Computed values

crystal; symmetry; case; theory; remark; calculated minimum direct energy gap [eV]; lab value
α-gallium oxide; -; -; PBE; -; 2.574; smallest direct gap = 5.32 eV (corundum)
(100) orthorhombic Al1 As2 In2 Sb1 surface; Imm2; 4.3 Å slab; WC; -; 1.433; -
(110) tetragonal Cl1 Cs1 I1 Tl1 surface; P4mm; 17.1 Å slab; PBEsol; -; 2.656; -
Al2PAs; Pmn21; (110) surface, 13.6 Å film; HSE06@PBE; -; 2.471; -
AlBN2; -; (11-20) film, about 9 Å thick ({110} on the underlying cubic axes), with P for the outermost N; PBE+D3(BJ); -; 1.903; -
(010) orthorhombic Al1 N2 Sc1 surface; Pna2₁; 3.4 Å slab; HSE06; -; 3.026; -
SiO2; -; (0001) film, about 13 Å thick, with Se for the outermost O; r²SCAN+rVV10; -; 2.896; -
GaAlNAs; P3m1; (11-20) surface, 5.3 Å film; PBEsol; -; 1.153; -
ZrOSe; P4/nmm; (100) surface, 3.6 Å film; HSE06@PBE; -; 2.742; -
(110) orthorhombic La1 O1 S1 surface; Cmce; 10.7 Å slab; r²SCAN+D3(BJ); -; 2.299; -
(112̄0) trigonal Mg1 Te2 Zn1 surface; P3m1; 8.8 Å slab; PBEsol; -; 2.244; -
KLaTiO4; P4/nmm; -; PBEsol; -; 2.557; band gap = 4.09 eV (powder)
thortveitite-type magnesium pyroarsenate; C2/m; -; HSE06@PBE; -; 5.409; -
monoclinic HfZrO₄ (HZO); P2₁/m; (010) surface plane, 7.1 Å slab; PBE0@PBE; -; 6.194; -
CaMoO₄ (calcium molybdate); -; (001) slab, slab thickness of about 8 Å; LDA; -; 3.296; -
hexagonal Ga2 Se1 Te1; P6₃mc; nanosheet, 1-layer slab; HSE06@PBE; -; 1.927; GaTe0.5Se0.5 (alloy, monoclinic, C2/m): band gap = 1.8 eV (nanostructure, photoluminescence)
(112̄0) trigonal Al1 Ga1 In1 P3 surface; P3m1; 8.0 Å slab; HSE06@PBE; -; 2.342; -
(101̄0) w-aluminum nitride surface; -; 8.1 Å slab; HSE06@PBE; -; 3.845; bulk AlN (2H, P63mc): band gap = 6.2 eV (direct)
(0001) hexagonal Si1 Sn1 surface; P6̄m2; 21.1-Å-thick slab passivated with hydrogen; RPBE; -; 0.272; -
GaAl4As4Sb; R3m; -; B3LYP; -; 1.796; -
CdZnSe2; Cm; -; HSE06; -; 1.977; CdZnSe2 (alloy, F-43m): band gap = 2.1 eV (experimental value quoted from Adachi's 2009 compilation)
MgGeO3; C2/m; -; HSE06@PBE; -; 4.454; MgGeO3 (Pbca): optical gap = 5.68 eV (polycrystal, 295 K, diffuse reflectance)
chalcopyrite ZnSnP2; I-42d; (110) surface, 6.0 Å film; PBEsol; doubtful: the gap is so narrow that the bands may be crossed or inverted; 0.509; bulk ZnSnP2 (chalcopyrite, I-42d): band gap = 1.66 eV (at Γ)
(100) orthorhombic Ge1 O4 Si1 surface; Pmn2₁; 8.3 Å slab; HSE06@PBE; -; 2.901; -
orthorhombic NaTaO3; Pnma; (001) surface, 10.9 Å film; HSE06; -; 4.415; bulk NaTaO3 (orthorhombic perovskite, Pnma): band gap = 4.0 eV
(010) monoclinic Ga1 In3 N4 surface; Cm; 8.6 Å slab; PBEsol+D3(BJ); -; 0.609; -
monoclinic ZrTiO₄ (zirconium titanate); C2/m; -; PBEsol; -; 3.416; ZrTiO4 (alloy, Pbcn): band gap = 3.65 eV (diffuse reflectance at room temperature)
orthorhombic Mo1 Se4 W1; Pmma; nanosheet, 2 monolayers; vdW-DF-cx; -; 1.311; bulk Mo1 Se4 W1 (alloy, P63/mmc): smallest direct gap = 1.56 eV (optical absorption at room temperature)
MoSSe; Cm; sheet, 2 layers; r²SCAN+D3(BJ); -; 1.571; -
monoclinic Bi2 In1 S2 Sb1 Te4; Pm; -; vdW-DF-cx; -; 0.501; -
cubic BN (boron nitride); F4̄3m; (110) surface plane, 10.2 Å slab; PBE0@PBE; -; 5.335; BN (hexagonal layered, P63/mmc): smallest direct gap = 6.36 eV (film, 300 K, photocurrent excitation spectroscopy)
rhombohedral Al2 Se1 Te1; R3m; -; PBE+D3(BJ); -; 1.263; -